First-principles data

GaP (0 0 1) (space group P4<sub>2</sub>/mnm), 5.8 Å slab | SCAN+rVV10 | computed direct band gap: 1.002 eV [experimental value: bulk GaP (F-43m): smallest direct gap = 2.78 eV (E0 end point of the alloy series)]